Calculated properties

Formula & Space group & measured & Functional & Atomic volume [Å³ per atom] \\
\hline
ordered GaTe₀.₅Se₀.₅ & R3m & - & DFT-LDA & 26.2 \\
Ge2SnSiO8 & Immm & - & SevenNet-l3i5+D3(BJ) (machine-learned potential) & 9.8 \\
SnSiO4 & Cmmm & - & DFT (PBE) & 10.3 \\
InBNP & P3m1 & - & DFT (PBE) & 14.1 \\
ordered Hg₀.₂₅Mg₀.₇₅S₀.₅Te₀.₅ & P1 & - & DFT (PBEsol) & 28.0 \\
Cu2BrI & P3m1 & - & GFN1-xTB (tight binding) & 27.3 \\
Mg4ZnCdO6 & Pm & - & RPBE & 10.7 \\
HfSn3O8 & C2 & - & DFT (PBE) & 25.6 \\
α-quartz GeO2 & P3221 & volume = 13.53 Å³/atom (diffraction) & SevenNet-l3i5+D3(BJ) (machine-learned potential) & 13.8 \\
lead(II) selenite & P2₁/m & volume = 16.00 Å³/atom (diffraction) & rVV10 & 16.3 \\
CsCNS & Pnma & volume = 26.31 Å³/atom (diffraction) & PET-OMAD-S+D3(BJ) (machine-learned potential) & 24.0 \\
ordered Sc₀.₅In₀.₂₅Ga₀.₂₅N & P2₁/m & - & PET-MAD-S 1.6 (machine-learned potential) & 11.2 \\